Computed values

Task: estimate the DFT-HSE06 result for GdY3Fe4O12 (Pm).
Answer: calculated minimum vertical gap between the valence and conduction bands 3.64 eV, crystal density 6.18 g/cc and E_compound − E_competing phases 9 meV atom⁻¹

Task: estimate the DFT-HSE06 result for jadeite (NaAlSi2O6).
Answer: calculated minimum vertical gap between the valence and conduction bands 7.50 eV

Task: estimate the DFT-HSE06 result for Ra3V4O13 (C2/c, No. 15).
Answer: calculated minimum vertical gap between the valence and conduction bands 4.59 eV

Q: What does DFT-HSE06 give for K2ZnBr4 (P2_1/m, No. 11)?
A: The calculated minimum vertical gap between the valence and conduction bands is 4.95 eV and the calculated band gap including spin-orbit coupling is 4.86 eV.

Task: estimate the DFT-HSE06 result for alumotantite (AlTaO4).
Answer: calculated minimum vertical gap between the valence and conduction bands 5.05 eV

Q: What does DFT-HSE06 give for Ag2CdGeTe2Se2 (C2, No. 5)?
A: The calculated minimum vertical gap between the valence and conduction bands is 0.79 eV and the calculated band gap including spin-orbit coupling is 0.63 eV.

Q: What does DFT-HSE06 give for fergusonite GdNbO4?
A: The calculated minimum vertical gap between the valence and conduction bands is 5.38 eV.
Measurements on it find a band gap of 4.93 eV (monoclinic fergusonite, powder, UV-vis diffuse reflectance).

Q: What does DFT-HSE06 give for Ga2BiP (I-42d)?
A: The calculated minimum vertical gap between the valence and conduction bands is 0.44 eV.

Q: What does HSE06+D3 give for chalcopyrite MgGeP2?
A: The calculated minimum vertical gap between the valence and conduction bands is 2.00 eV, the calculated band gap including spin-orbit coupling is 1.99 eV, the crystal density is 3.11 g/cc and the E_compound − E_competing phases is 27 meV atom⁻¹.
Experimentally, MgGeP2 (sphalerite, F-43m) has a band gap of 2.0 eV and a density of 2.92 g/cm³ (298 K, X-ray).

Q: What does DFT-HSE06 give for ZnGeSbAs (Cc, No. 9)?
A: The calculated minimum vertical gap between the valence and conduction bands is 0.77 eV.

Q: What does DFT-HSE06 give for NaCuSe2 (P21/c)?
A: The calculated minimum vertical gap between the valence and conduction bands is 1.61 eV and the calculated band gap including spin-orbit coupling is 1.17 eV.

Task: estimate the DFT-HSE06 result for HgCd2SeS2 (Cmc21).
Answer: calculated minimum vertical gap between the valence and conduction bands 1.39 eV and calculated band gap including spin-orbit coupling 1.34 eV

Task: estimate the DFT-HSE06 result for Sr3MoO6 (R-3, No. 148).
Answer: calculated minimum vertical gap between the valence and conduction bands 3.94 eV

Q: What does DFT-HSE06 give for Mg5O4(OH)2 (P-3m1)?
A: The calculated minimum vertical gap between the valence and conduction bands is 6.01 eV.

Q: What does DFT-HSE06 give for InNb3O9 (P2_1, No. 4)?
A: The calculated minimum vertical gap between the valence and conduction bands is 4.42 eV.

Task: estimate the DFT-HSE06 result for Li3AlGeO5 (Pna2_1, No. 33).
Answer: calculated minimum vertical gap between the valence and conduction bands 6.11 eV